Heusler YAu2In (Fm-3m): calculated and measured properties

Lattice constant a. In the lab it is 6.905 Å (diffraction). Calculations give 7.003 Å with PBE, 6.951 Å with r²SCAN and 6.882 Å with PBEsol.

Volume. In the lab it is 20.47 Å³/atom (diffraction). Calculations give 20.73 Å³/atom with mBEEF, 23.92 Å³/atom with vdW-DF2, 21.54 Å³/atom with SevenNet-l3i5 (machine-learned potential), 20.86 Å³/atom with r2SCAN+SOC, 21.02 Å³/atom with HSE06, 19.75 Å³/atom with LDA, 20.99 Å³/atom with r²SCAN, 20.37 Å³/atom with PET-OMAD-S (machine-learned potential), 20.53 Å³/atom with vdW-DF-C09, 21.63 Å³/atom with MACE-MPA-0 (machine-learned potential), 21.46 Å³/atom with PBE, 20.41 Å³/atom with WC, 20.33 Å³/atom with AM05 and 20.37 Å³/atom with PBEsol.